DFT results

CrVO3F [Cmcm] was studied in PBE+U, where its a-axis lattice constant equals 6.280 Å, its lattice parameter b equals 6.692 Å and its c lattice constant equals 12.28 Å.

Within GGA-PBE, CuIn2Al3O8 [Cm] (+0.8% biaxial strain in the (001) plane) is found to have an a-axis lattice constant of 17.24 Å, a lattice parameter b of 3.296 Å, a c lattice constant of 5.697 Å, a density of 5.178 g/cm^3, an avg. NN distance rNN of 1.908 Å and a shortest In–neighbor distance in the first coordination shell of 2.135 Å.

Within GGA-PBE, an atomically thin sheet of BiSbSeTe2 is found to have an a-axis lattice constant of 4.287 Å, an avg. NN distance rNN of 3.038 Å and an out-of-plane distance between the outermost atoms of 7.191 Å.

Within GGA-PBEsol, WMoGeSi3 [Cm] is found to have an a-axis lattice constant of 8.544 Å, a lattice parameter b of 3.224 Å, a c lattice constant of 6.454 Å, a density of 8.811 g/cm^3, an avg. NN distance rNN of 2.597 Å and a lattice parameter β (conventional cell) of 112.2 deg.

Within r²SCAN, SnGe2Si5 [P3m1] (under an applied pressure of 6 GPa) is found to have an a-axis lattice constant of 3.877 Å, a c lattice constant of 12.85 Å, a density of 4.014 g/cm^3, an avg. NN distance rNN of 2.359 Å, a shortest Si–neighbor distance in the first coordination shell of 2.312 Å and a maximum first-shell bond length around silicon of 2.539 Å.

Within r²SCAN, GeSiO4 [Imm2] is found to have an a-axis lattice constant of 5.414 Å, a lattice parameter b of 8.878 Å, a c lattice constant of 9.363 Å, a density of 2.431 g/cm^3 and an avg. NN distance rNN of 1.634 Å.

Within GGA-PBEsol, Ni4B3 [Pnma] is found to have an a-axis lattice constant of 11.81 Å, a lattice parameter b of 2.979 Å, a c lattice constant of 6.492 Å, a density of 7.770 g/cm^3, an avg. NN distance rNN of 1.983 Å and a shortest B–neighbor distance in the first coordination shell of 1.784 Å. In the lab, it shows a = 11.954, b = 2.982, c = 6.568 Å (diffraction, on the paper's own axes) and a density of 7.55 g/cm³ (o-Ni4B3, orthorhombic).

HgZn3S2Te2 [P3m1] was studied in GGA-PBEsol, where its a-axis lattice constant equals 4.133 Å, its c lattice constant equals 27.14 Å, its density equals 5.925 g/cm^3, its avg. NN distance rNN equals 2.454 Å, its shortest Te–neighbor distance in the first coordination shell equals 2.581 Å and its maximum first-shell bond length around tellurium equals 2.785 Å.

Mg3CdO4 [Pm-3m] was studied in GGA-PBE, where its a-axis lattice constant equals 4.436 Å, its density equals 4.742 g/cm^3, its avg. NN distance rNN equals 2.218 Å, its shortest Cd–neighbor distance in the first coordination shell equals 2.218 Å and its maximum first-shell bond length around cadmium equals 2.218 Å.

Within GGA-PBEsol, TiMoCo [Ima2] is found to have an a-axis lattice constant of 4.797 Å, a lattice parameter b of 5.843 Å, a c lattice constant of 5.874 Å, a density of 8.180 g/cm^3, an avg. NN distance rNN of 2.470 Å and a shortest Mo–neighbor distance in the first coordination shell of 2.507 Å.

MgZnO2 [R3m] ((0001) in-plane biaxial strain of +3%) was studied in GGA-PBE, where its a-axis lattice constant equals 3.369 Å, its c lattice constant equals 15.59 Å, its density equals 3.957 g/cm^3, its avg. NN distance rNN equals 2.005 Å, its shortest Zn–neighbor distance in the first coordination shell equals 2.008 Å and its maximum first-shell bond length around zinc equals 2.044 Å.

alpha-cristobalite SiO2 [P43212] (at 7.5 GPa) was studied in GGA-PBEsol, where its a-axis lattice constant equals 4.642 Å, its c lattice constant equals 6.220 Å, its density equals 2.978 g/cm^3, its avg. NN distance rNN equals 1.626 Å, its shortest Si–neighbor distance in the first coordination shell equals 1.626 Å and its maximum first-shell bond length around silicon equals 1.631 Å. In the lab, SiO2 (cristobalite, P41212) at ambient pressure shows a density of 2.26 g/cm³ (X-ray density, phase in fly ash sintered at 1200 C, X-ray diffraction). In the lab, SiO2 (tetragonal, P43212) at ambient pressure shows a = 4.971, c = 6.918 Å.

Within GGA-PBE, PtNiGe2 [Pmn2_1] (+2% [001] uniaxial strain) is found to have an a-axis lattice constant of 3.630 Å, a lattice parameter b of 5.539 Å, a c lattice constant of 6.185 Å, a density of 10.65 g/cm^3, an avg. NN distance rNN of 2.456 Å and a shortest Ge–neighbor distance in the first coordination shell of 2.441 Å.

Within PBE+D3(BJ), WReSSe3 [P3m1] is found to have an a-axis lattice constant of 3.259 Å, a c lattice constant of 12.47 Å, a density of 9.251 g/cm^3 and an avg. NN distance rNN of 2.483 Å.

Within r²SCAN, Na4Mg2SeS3 [Fmm2] is found to have an a-axis lattice constant of 8.864 Å, a lattice parameter b of 8.873 Å, a c lattice constant of 12.88 Å, a density of 2.071 g/cm^3 and an avg. NN distance rNN of 2.638 Å.

Mn3Zn2C [P4132] was studied in GGA-PBE, where its a-axis lattice constant equals 6.441 Å.